Dy3CuGeSe7 (P63): calculated and measured properties

### Density
| source | value | notes |
|---|---|---|
| r2SCAN | 6.98 g/cm³ | calculated |
| experiment | 7.118 g/cm³ | hexagonal, single crystal, calculated from X-ray cell |

### Volume
| source | value | notes |
|---|---|---|
| r2SCAN | 23.3 Å³/atom | calculated |
| experiment | 22.87 Å³/atom | 153 K, diffraction |